DFT results

* InGa3AsSb3 [Amm2]: PBEsol cell volume per atom 28 Å3/atom
* Zr<sub>4</sub>NiZn<sub>3</sub> [P4/mmm]: PBEsol cell volume per atom 17 Å3/atom
* Pb3Cd2S5 [C2/m]: PET-MAD-S 1.6+D3(BJ) (machine-learned potential) cell volume per atom 24 Å3/atom
* Fe<sub>4</sub>AsP<sub>3</sub>Se<sub>4</sub> [P1]: PBEsol cell volume per atom 14 Å3/atom
* PbAs2Te4 [Cm]: r2SCAN+rVV10 cell volume per atom 30 Å3/atom
* InAu2Sb [Pmma]: PET-OMat-S (machine-learned potential) cell volume per atom 24 Å3/atom
* Na<sub>6</sub>CdGe<sub>2</sub> [C2/m]: PBEsol cell volume per atom 26 Å3/atom
* Ti<sub>2</sub>RhSi<sub>2</sub> [C2/m]: vdW-DF2 cell volume per atom 16 Å3/atom
* SrLu<sub>2</sub>F<sub>8</sub> [C2/m]: HSE06 cell volume per atom 13 Å3/atom
* Pt<sub>2</sub>Ni [I4/mmm]: rVV10 cell volume per atom 15 Å3/atom
* CsRb<sub>3</sub>Au<sub>4</sub> [R-3m]: HSE06 cell volume per atom 38 Å3/atom
* Hf<sub>4</sub>GaSi [I422]: HSE06 cell volume per atom 19 Å3/atom
* Cu<sub>2</sub>ZnSiS<sub>3</sub>Te [Cm]: HSE06 cell volume per atom 20 Å3/atom
* chalcopyrite CdSiSb<sub>2</sub>: LDA cell volume per atom 29 Å3/atom
* β-YF3-type YbF<sub>3</sub>: PBEsol cell volume per atom 12 Å3/atom; vs measured: volume 11.68 Å³/atom (diffraction)
* Sr<sub>4</sub>CaCdP<sub>2</sub>Bi<sub>2</sub> [P4/mmm]: PBEsol cell volume per atom 33 Å3/atom